CuTaS3 [Pnma, No. 62], +0.5% biaxial strain in the (001) plane; r²SCAN; volume 20.0 A^3/atom; vs experiment: unstrained CuTaS3 (Pnma): volume 19.80 Å³/atom (diffraction)
CaCu2Si2 [I4/mmm, No. 139], at 6 GPa; DFT-LDA; volume 14.6 A^3/atom; vs experiment: CaCu2Si2 (I4/mmm) at ambient pressure: volume 16.32 Å³/atom (diffraction)
RuFeGa2 [P4/mmm, No. 123], at 6 GPa; GGA-PBE; unit-cell parameter a 2.960 Å; lattice constant c 5.840 Å; theoretical density 9.618 g/cc; nearest-neighbor distance averaged over all atoms 2.539 Å
WSeTe, sheet, +2% biaxial strain in its plane; HSE06@PBE (remark: doubtful); ionization potential 4.78 eV
In2SSe2 [P3m1], at 6 GPa; PBE+D4; volume 22.1 A^3/atom
ordered Si0.5Ge0.5 [R-3m, No. 166], +3% uniaxial strain along [11-20]; GGA-PBEsol; strain energy per atom 8.073 meV/atom; applied uniaxial stress (σ > 0 for tension) 3.950 GPa
γ-iron; GGA-PBEsol (remark: not the ground state; doubtful); bulk modulus B 299 GPa; vs experiment: bulk modulus 127 GPa (fcc, zero-pressure term of linear pressure fit, synchrotron X-ray diffraction)
Ni2SiO4 (nickel orthosilicate) [Fd-3m, No. 227], -2.4% biaxial strain in the (111) plane; rigid-ion Morse (force field); strain energy per atom 14.52 meV/atom; mean in-plane stress σ∥ (positive = tensile) -10.67 GPa